Computed values

We ran r2SCANh on the (11-20) facet of La3YO6 (P3m1) (thickness t = 5.8 Å) and found that its calculated band gap Eg is 3.57 eV.

When the (100) facet of ordered Ca0.5Sr0.5O2 (I422) (thickness t = 12.1 Å) is calculated with DFT-PBE, the calculated band gap Eg is 2.37 eV.

When T′-neodymium copper oxide is calculated with DFT-HSE06, the calculated band gap Eg is 0.00 eV.

We ran PBE+D3(BJ) on an isolated sheet of Bi2Sb2SeTe5 (Pm) (layer count 2) and found that its calculated band gap Eg is 0.45 eV.

When the (0001) facet of β-trisilicon tetranitride (P6_3/m) (thickness t = 4.4 Å) is calculated with DFT-HSE06, the calculated band gap Eg is 2.47 eV. Experiment gives bulk Si3N4 (cubic spinel, Fd-3m) a band gap of 4.8 eV (powder, soft X-ray absorption and emission spectroscopy).

When Hg3AsSe3SI (P6_3mc) is calculated with DFT (LDA), the calculated band gap Eg is 1.14 eV.

When the (010) facet of m-lithium zirconium oxide (thickness t = 13.6 Å) is calculated with DFT-PBE, the calculated band gap Eg is 2.90 eV. In experiments on bulk Li2ZrO3 (C2/c), the smallest direct gap is 5.5 eV (powder, UV-vis diffuse reflectance).

When an isolated sheet of ordered W0.5Mo0.5S2 (C2/m) (1L) is calculated with DFT-PBE, the calculated band gap Eg is 1.84 eV. In experiments on W0.5Mo0.5S2 (alloy, P63/mmc), the band gap is 2.2 eV (1 layer, 300 K, scanning tunnelling spectroscopy).

We ran DFT-HSE06 on diantimony triselenide (Pnma) (remark: doubtful: the step to a band edge, which was taken from another method's bands, may not hold here) and found that its calculated band gap Eg is 1.24 eV. Measurements on Sb2Se3 (Pnma) find a band gap of 1.2 eV (300 K).

When LiZnPTe2Se2 (C2) is calculated with HSEsol, the calculated band gap Eg is 1.62 eV.

When the (010) facet of alpha-cadmium diphosphide (thickness t = 11.0 Å) is calculated with HSE06@PBE, the calculated band gap Eg is 1.51 eV. Measurements on bulk CdP2 (phase not stated) find a band gap of 1.93 eV (approximate).

We ran DFT-r2SCAN on the (10-10) facet of w-boron nitride (thickness t = 11.0 Å) and found that its calculated band gap Eg is 4.37 eV. In experiments on bulk BN (hexagonal, P63/mmc), the band gap is 6.4 eV (approximate).

We ran HSE06@PBE on a sheet of α-GeSe (Pnma) (3 layers) and found that its calculated band gap Eg is 1.39 eV. Experimentally, GeSe (Pnma) has a band gap of 1.26 eV (nanostructure, 4 layers, diffuse reflectance).

When Sc2Ge2Se5 (P-3m1) is calculated with LDA (VWN), the calculated band gap Eg is 0.76 eV.

When the (100) surface of anatase HfO2 (I41/amd) (6.0 Å film) is calculated with PBE0@PBE, the calculated band gap Eg is 6.59 eV. As measured, HfO2 (phase not stated) has a band gap of 5.6 eV (approximate, gate dielectric).

When the (100) surface of PbCaH4 (Pmn21) (9.0 Å film) is calculated with DFT-PBE, the calculated band gap Eg is 0.80 eV.